Task: estimate the MACE-MPA-0+D3(BJ) (machine-learned potential) result for B4N3P (P-6m2).
Answer: volume 10.0 Å3/atom

Task: estimate the PET-OMat-S (machine-learned potential) result for NbTaN$_{2}$ (P3m1, trigonal).
Answer: volume 13.4 Å3/atom

Task: estimate the PET-OMat-S (machine-learned potential) result for ScIn$_{3}$N$_{4}$ (Pc, monoclinic).
Answer: volume 15.7 Å3/atom

Q: What does PBEsol give for Zr$_{4}$HfC$_{2}$N$_{3}$ (R$\bar{3}$m, rhombohedral)?
A: The volume is 12.2 Å3/atom.

Q: What does PBEsol give for InScN$_{2}$ (P2/m, monoclinic)?
A: The volume is 11.8 Å3/atom.

Task: estimate the PET-OMat-S (machine-learned potential) result for CuBiSeO (P4/nmm, tetragonal).
Answer: volume 17.7 Å3/atom

Q: What does rev-vdW-DF2 give for CrOCl (P2/c)?
A: The volume is 15.6 Å3/atom.

Task: estimate the CHGNet 0.3.0 (machine-learned potential) result for Pb$_{5}$C$_{4}$Ge (P3m1, trigonal) (at a pressure of 1 GPa) (remark: doubtful: it relaxed to a cell whose proportions differ from the given one's by over 8%).
Answer: volume 20.8 Å3/atom

Task: estimate the PBE+D3(BJ) result for BiSbSTe$_{2}$ (R3m, rhombohedral).
Answer: volume 29.5 Å3/atom

Task: estimate the PBE result for In$_{2}$CdGeO$_{6}$ (P$\bar{6}$m2, hexagonal) (at a pressure of 4 GPa).
Answer: volume 13.2 Å3/atom

Task: estimate the PET-OMat-S (machine-learned potential) result for SiSn (Pmma, orthorhombic).
Answer: volume 27.7 Å3/atom

Task: estimate the PET-MAD-S 1.6 (machine-learned potential) result for Ge$_{2}$Si (P3m1, trigonal).
Answer: volume 21.9 Å3/atom

Task: estimate the MACE-MPA-0 (machine-learned potential) result for GaZn$_{2}$AgO$_{4}$ (P2/m, monoclinic).
Answer: volume 11.8 Å3/atom

Task: estimate the PBEsol result for TaSb2BiO10 (Amm2).
Answer: volume 17.2 Å3/atom

Task: estimate the r2SCAN result for WNbSi$_{4}$ (C2/m, monoclinic) (-1% (001) biaxial strain).
Answer: volume 13.8 Å3/atom

Task: estimate the PBE+D3(BJ) result for AuAgTe4 (P2/c) (-3% biaxial strain in the (100) plane).
Answer: volume 26.4 Å3/atom
Experiment gives unstrained AuAgTe4 (P2/c) a volume of 27.76 Å³/atom (diffraction).